First-principles data

Calculations on a P-on-O substitution (site 2 of 8) in monoclinic Hf3ZrO8 in Pm (1 of 16 replaced) with evGW0@r²SCAN (remark: doubtful) yield a computed largest energy gap near the Fermi level of 1.552 eV.

Calculations on monoclinic Ga5P2As2Sb in C2 with DFT (r2SCAN) yield a computed largest energy gap near the Fermi level of 1.277 eV and a computed energy gap between occupied and unoccupied states of 1.277 eV.

Calculations on a neutral O vacancy (2-fold site) in CsPO3 in Pnma (40-atom cell) with SCAN+rVV10 yield a computed largest energy gap near the Fermi level of 5.322 eV and a computed energy gap between occupied and unoccupied states of 5.322 eV.

Calculations on a Se-on-Te substitution in rhombohedral RhTe6Br3 in R-3c (Se doping level: 8.33%) with MVS yield a computed largest energy gap near the Fermi level of 1.720 eV and a computed energy gap between occupied and unoccupied states of 1.720 eV.

Calculations on a neutral Al-on-In antisite in BeInAlSe4 in I-4 (56-atom cell) with DFT (r2SCAN) yield a computed largest energy gap near the Fermi level of 2.117 eV and a computed energy gap between occupied and unoccupied states of 2.117 eV.

With MN15, we obtain for S substituting for Te (next to 3 Sb) in BiSb3Te3 in C2/m (1 in 18) (remark: doubtful) a computed largest energy gap near the Fermi level of 0.818 eV and a computed energy gap between occupied and unoccupied states of 0.818 eV.

Calculations on a Se-on-Zn substitution in orthorhombic zinc metagermanate in Pnma (1 of 8 replaced) with GW (G0W0@HSE06) (remark: doubtful) yield a computed largest energy gap near the Fermi level of 2.650 eV.

Calculations on a Te-on-I substitution in a sheet of AcFI2 (1 of 18 replaced) with HISS (remark: doubtful: differences from other cells or methods may come from unequal k-meshes, smearings or other settings) yield a computed largest energy gap near the Fermi level of 2.469 eV.

Measurements on MgSnN2 (alloy, Fm-3m) find a band gap of 2.3 eV. With B3LYP, we obtain for tetragonal magnesium tin nitride in I-42d a computed largest energy gap near the Fermi level of 2.581 eV and a computed energy gap between occupied and unoccupied states of 2.581 eV.

Calculations on Sc substituting for Ta in Ba2LaTaO6 in C2/m (1 in 4) with hybrid DFT (HSE06) yield a computed largest energy gap near the Fermi level of 4.255 eV, a computed energy gap between occupied and unoccupied states of 0.175 eV, a total spin magnetic moment of the cell of 2 Bohr magnetons and a highest spin magnetic moment among all atomic sites of 0.371 Bohr magnetons.

Calculations on ScIn3Ga4N8 in Pm with HISS yield a computed largest energy gap near the Fermi level of 2.503 eV and a computed energy gap between occupied and unoccupied states of 2.503 eV.

When undoped ZrSiO4 (I41/amd) is measured, the band gap is 7.1 eV (estimate from synchrotron-excited luminescence spectra). With B3PW91, we obtain for a Cd-on-Si substitution in zircon-type ZrSiO4 (1 of 6 replaced) a computed largest energy gap near the Fermi level of 3.088 eV, a computed energy gap between occupied and unoccupied states of 2.541 eV, a total spin magnetic moment of the cell of 2 Bohr magnetons and a highest spin magnetic moment among all atomic sites of 0.496 Bohr magnetons.

With MS1, we obtain for a P-on-Ge substitution in trigonal La2GeBr2 in P-3m1 (1 of 7 replaced) a computed largest energy gap near the Fermi level of 0.484 eV and a computed energy gap between occupied and unoccupied states of 0.000 eV.

With HISS, we obtain for a Cr-on-vanadium substitution in monoclinic Y2VO5 in C2/c (1 of 4 replaced) a computed largest energy gap near the Fermi level of 3.973 eV, a computed energy gap between occupied and unoccupied states of 3.973 eV, a total spin magnetic moment of the cell of 5 Bohr magnetons and a highest spin magnetic moment among all atomic sites of 1.641 Bohr magnetons.

With AK13, we obtain for a neutral Te vacancy (site 4 of 6) in MgCd2Zn3Te6 in Pmm2 (24-atom cell) a computed largest energy gap near the Fermi level of 2.038 eV and a computed energy gap between occupied and unoccupied states of 2.038 eV.

Calculations on a neutral At interstitial in Tl3OAt in P63/mmc (30-atom cell) with DFT-PBEsol yield a computed largest energy gap near the Fermi level of 0.597 eV and a computed energy gap between occupied and unoccupied states of 0.000 eV.

Calculations on Sc3PdAg3O8 in C2/m with LC-ωPBE yield a computed largest energy gap near the Fermi level of 7.638 eV and a computed energy gap between occupied and unoccupied states of 7.638 eV.

Experimentally, undoped MnO2 (P42/mnm) has a band gap of 0.26 eV (powder). With r²SCANh, we obtain for Fe substituting for Mn in MnO2 in Fd-3m (1 in 8) (remark: not the ground state) a computed largest energy gap near the Fermi level of 1.951 eV, a computed energy gap between occupied and unoccupied states of 1.951 eV, a total spin magnetic moment of the cell of 23 Bohr magnetons and a highest spin magnetic moment among all atomic sites of 2.760 Bohr magnetons.

With SOGGA11, we obtain for triclinic YMnGeO5 in P-1 a computed largest energy gap near the Fermi level of 0.603 eV and a computed energy gap between occupied and unoccupied states of 0.603 eV.

Calculations on LiInP2O7 in P21 with r²SCAN+D4 yield a computed largest energy gap near the Fermi level of 5.096 eV and a computed energy gap between occupied and unoccupied states of 5.096 eV.

In the lab, undoped SrHfO3 (cubic perovskite, Pm-3m) shows a band gap of 6.1 eV. With TASK, we obtain for a Re-on-Sr substitution (8-fold site) in orthorhombic strontium hafnate in Cmcm (1 of 8 replaced) a computed largest energy gap near the Fermi level of 1.931 eV and a computed energy gap between occupied and unoccupied states of 1.633 eV.

Calculations on orthorhombic LiSc2NbN4 in Fmm2 with hybrid DFT (HSE06) yield a computed largest energy gap near the Fermi level of 1.650 eV and a computed energy gap between occupied and unoccupied states of 1.650 eV.

In experiments on Mo0.5W0.5Se2 (monolayer, P63/mmc), the optical gap is 1.65 eV (monolayer, 12 K, photoluminescence). Calculations on a P-on-Se substitution (site 4 of 4) in rhombohedral WMoSe4 in R3m (1 of 16 replaced) with GFN1-xTB (tight binding) (remark: doubtful: it relaxed to a cell whose proportions differ from the given one's by over 8%) yield a computed largest energy gap near the Fermi level of 0.643 eV and a computed energy gap between occupied and unoccupied states of 0.000 eV.

Calculations on a neutral Sn interstitial in MgZnSn3O8 in Cm (26-atom cell) with WC yield a computed largest energy gap near the Fermi level of 1.089 eV and a computed energy gap between occupied and unoccupied states of 1.089 eV.

With hybrid DFT (HSE06), we obtain for a neutral missing Mn atom in trigonal TiMn2O6 in P-31m (cell size N_atoms = 27) (remark: not the ground state) a computed largest energy gap near the Fermi level of 0.454 eV, a computed energy gap between occupied and unoccupied states of 0.000 eV, a total spin magnetic moment of the cell of 11 Bohr magnetons and a highest spin magnetic moment among all atomic sites of 2.918 Bohr magnetons.

Calculations on RbKSe5 in Cm with DFT (LDA) yield a computed largest energy gap near the Fermi level of 0.690 eV and a computed energy gap between occupied and unoccupied states of 0.690 eV.

Calculations on monoclinic TiSi3O8 in C2 with hybrid DFT (HSE06) yield a computed largest energy gap near the Fermi level of 6.251 eV and a computed energy gap between occupied and unoccupied states of 6.251 eV.

In the lab, undoped In2S3 (I41/amd) shows a band gap of 2.1 eV. Calculations on a Pd-on-In substitution in corundum-type indium sulfide (Pd doping level: 6.25%) with hybrid DFT (HSE06) yield a computed largest energy gap near the Fermi level of 0.778 eV, a computed energy gap between occupied and unoccupied states of 0.552 eV, a total spin magnetic moment of the cell of 1 Bohr magnetons and a highest spin magnetic moment among all atomic sites of 0.429 Bohr magnetons.

Experiment gives SiO2 (α-quartz, P3121) a band gap of 8.9 eV. Calculations on orthorhombic silica in Cmc2_1 with hybrid DFT (HSE06) yield a computed largest energy gap near the Fermi level of 7.302 eV and a computed energy gap between occupied and unoccupied states of 7.302 eV.

With hybrid DFT (HSE06), we obtain for an Os-on-Fe substitution in tetragonal iron trialuminide in P4_2/mnm (1 of 8 replaced) a computed largest energy gap near the Fermi level of 0.655 eV and a computed energy gap between occupied and unoccupied states of 0.655 eV.

Calculations on a neutral Si-on-Ge antisite (site 5 of 5) in monoclinic SiGe5N8 in Pm (cell size N_atoms = 28) with HSEsol yield a computed largest energy gap near the Fermi level of 4.066 eV and a computed energy gap between occupied and unoccupied states of 4.066 eV.

With hybrid DFT (HSE06), we obtain for the neutral K self-interstitial in hexagonal KAs4O6Br in P6/mmm (cell size N_atoms = 36) (remark: doubtful: a missing or small moment may come from starting with too little spin, or none) a computed largest energy gap near the Fermi level of 3.546 eV and a computed energy gap between occupied and unoccupied states of 0.000 eV.